B11 AuTi (under uniaxial strain of +2.4% in the [001] direction) was studied in HISS, where its volume equals 17 Å³/atom. Experiment gives unstrained AuTi (Pm-3m) a volume of 17.23 Å³/atom (diffraction).